How well do first-principles methods describe C5H14AsNO4 (P21)?

Volume: calculated: r2SCAN+rVV10 8.32 Å³/atom | lab: 9.00 Å³/atom (293 K, diffraction)